According to DFT (r2SCAN), ordered Na$_{0.5}$Li$_{1.5}$HfN$_2$ (#156) has a cell volume per atom of 11.1 Å³/atom.

In experiments on SiC (P3m1), the volume is 10.34 Å³/atom (diffraction). According to DFT (r2SCAN), SiC (R3m) has a cell volume per atom of 10.5 Å³/atom.